{"formula": "Pd3 Te2", "sg": "#63", "xc": "r²SCAN", "N(E) within ~0.4 eV of E_F [states/eV per atom]": 0.529}
{"formula": "ZrNbO4", "sg": "C2/m", "case": "(001) surface, 12.8 Å film", "xc": "PBEsol", "remark": "doubtful: a missing or small moment may come from starting with too little spin, or none", "surface energy per unit area [J m⁻²]": 0.76}
{"formula": "Ba1 Pt1 Ti1", "sg": "#129", "case": "Au-for-Pt substitution, 1 in 8", "xc": "HSE06", "remark": "doubtful: it includes the strain energy of another functional's geometry", "substitution energy E_sub [eV]": 1.38}
{"formula": "Ga1 In1 Te3", "sg": "#14", "xc": "LDA", "theoretical band gap [eV]": 0.66}
{"formula": "CaSiN2", "sg": "I-42d", "case": "(110) surface, 5.5 Å film", "xc": "r²SCAN+D3(BJ)-ATM", "surface energy per unit area [J m⁻²]": 1.77}
{"formula": "Ag4 Se5 Sn2", "sg": "#12", "case": "Sb-for-Sn substitution, 1 in 6", "xc": "PET-OMAD-S (machine-learned potential)", "substitution energy E_sub [eV]": 0.42}
{"formula": "As1 C2 Ti3", "sg": "#194", "case": "F-for-C substitution, 1 in 16", "xc": "PBEsol", "N(E) within ~0.4 eV of E_F [states/eV per atom]": 0.436}
{"formula": "Sb1 Y2", "sg": "#139", "xc": "HSE06", "theoretical band gap [eV]": 0.00}
{"formula": "SrS2O", "sg": "Aea2", "xc": "PBEsol", "remark": "doubtful", "mean clamped-ion dielectric constant": 4.960, "n_avg (long-wavelength limit, mean over directions)": 2.227}
{"formula": "Al1 P1 S2 Se2", "sg": "#16", "case": "Si-for-P substitution (next to 4 Se), 1 in 4", "xc": "r²SCAN", "theoretical widest band gap in the vicinity of the Fermi level [eV]": 1.877, "theoretical ε(lowest unoccupied) − ε(highest occupied) [eV]": 0.000}
{"formula": "Mo1 P1 Rh1", "sg": "#62", "xc": "r²SCAN", "N(E) within ~0.4 eV of E_F [states/eV per atom]": 0.426}
{"formula": "B4 Fe3", "sg": "#71", "case": "S-for-B substitution (9-fold site), 1 in 20", "xc": "PBEsol", "N(E) within ~0.4 eV of E_F [states/eV per atom]": 0.670, "electron spin polarization in an energy window around E_F [%]": -33.85, "total spin magnetic moment of the cell [μ_B]": 15.09, "largest local spin magnetic moment μ_spin [μ_B]": 1.344}
{"formula": "Sn3 Te1", "sg": "#123", "case": "(110) surface, 6.1 Å film", "xc": "r²SCAN", "WF [eV]": 4.56}
{"formula": "Ge3 La2 Rh4 Sc1", "sg": "#21", "case": "Ga-for-Ge substitution (8-fold site), 1 in 9", "xc": "r²SCAN+D3(BJ)", "N(E) within ~0.4 eV of E_F [states/eV per atom]": 0.578}
{"formula": "Al1 Ir8", "sg": "#139", "xc": "r²SCAN", "unit-cell edge length a [angstrom]": 8.150, "lattice constant c [angstrom]": 3.863, "calculated density [g/cm3]": 20.25, "average nearest-neighbour interatomic distance [angstrom]": 2.692, "separation of the closest pair of atoms [angstrom]": 2.689}
{"formula": "B3 Ga1 N3 P1", "sg": "#156", "xc": "r²SCAN", "V/N [Å^3/atom]": 8.7}
{"formula": "Cu1 Sb1 Ti1", "sg": "#139", "xc": "LDA", "N(E) within ~0.4 eV of E_F [states/eV per atom]": 0.671}
{"formula": "Co2 Ni1 V1", "sg": "#166", "case": "(0001) surface, 17.9 Å film", "xc": "r²SCAN", "remark": "doubtful", "net magnetic moment μ [μB per atom]": 0.27}
{"formula": "In1 Se3 Y1", "sg": "#156", "case": "ultrathin sheet, 1 layer", "xc": "mTASK", "remark": "doubtful", "electron affinity [eV]": 5.87}
{"formula": "Al2SiO5", "sg": "Cmcm", "xc": "B1WC", "theoretical band gap [eV]": 7.42, "measured": "Al2SiO5 (Pnma): band gap 9.1 eV (single crystal, XPS valence edge plus core-level electron energy loss onset)"}
{"formula": "Ag1 Cu6", "sg": "#71", "case": "(010) surface, 5.2 Å film", "xc": "vdW-DF-cx", "N(E) within ~0.2 eV of E_F [states/eV per atom]": 0.337}
{"formula": "Ba2 Ca1 O1 P2 Sr1", "sg": "#71", "xc": "optB88-vdW", "Debye temperature Θ_D from the average sound velocity [K]": 310.3}
{"formula": "Ga", "sg": "Cmcm", "xc": "LDA", "N(E) within ~0.4 eV of E_F [states/eV per atom]": 0.361}
{"formula": "Br2 Cs2 I4 Nb1", "sg": "#139", "xc": "PBEsol+DMFT", "maximum long-time d-shell magnetic moment in the paramagnetic phase [μ_B]": 0.982, "largest unscreened (instantaneous) d-shell local moment [μ_B]": 1.719}
{"formula": "Mg2Zn2SeTe3", "sg": "P1", "case": "Cu substituting for Mg (next to 1 Se and 3 Te), 1 in 12", "xc": "r²SCAN", "unit-cell edge length a [angstrom]": 4.331, "unit cell dimension b [angstrom]": 7.476, "lattice constant c [angstrom]": 7.602, "mean distance between the dopant and its 4 nearest neighbours [angstrom]": 2.555, "relative change in volume per atom [%]": -1.200}
{"formula": "Mo5 Nb2 Ta1", "sg": "#139", "case": "(100) surface, 6.7 Å film", "xc": "HSE12s", "remark": "doubtful: it includes the strain energy of another functional's geometry", "surface energy per unit area [J m⁻²]": 3.23}
{"formula": "ZrTaIr2", "sg": "P4/mmm", "case": "neutral Ir-on-Zr antisite, 32-atom cell, from the pure elements", "xc": "HSE06", "remark": "doubtful: it includes the strain energy of another functional's geometry", "E_form [eV]": 0.43}
{"formula": "Ag2CuAl4", "sg": "Imm2", "case": "(010) surface, 9.6 Å film", "xc": "mBEEF", "remark": "doubtful: the cell's symmetry or starting geometry may have kept it from a lower structure", "N(E) within ~0.2 eV of E_F [states/eV per atom]": 0.386}
{"formula": "Mn2FeAs", "sg": "F-43m", "xc": "LDA", "net magnetic moment μ [μB per atom]": 0.75}
{"formula": "Au1 Ba1 Co1 P1", "sg": "#129", "xc": "SevenNet-l3i5 (machine-learned potential)", "C44 [GPa]": 13.86, "ν_VRH": 0.326, "polycrystalline longitudinal elastic wave velocity v_l [km s⁻¹]": 3.416, "polycrystalline transverse sound velocity [km s⁻¹]": 1.735, "Debye temperature Θ_D from the average sound velocity [K]": 207.3}
{"formula": "Au1 Pd1 Zr4", "sg": "#123", "xc": "PET-MAD-S 1.6 (machine-learned potential)", "lowest zone-center optical phonon frequency (negative if imaginary) [cm^-1]": 56.74}
{"formula": "Br5 Fr4 Tl1", "sg": "#79", "case": "(100) surface, 11.3 Å film", "xc": "PBEsol", "electron affinity [eV]": 1.44}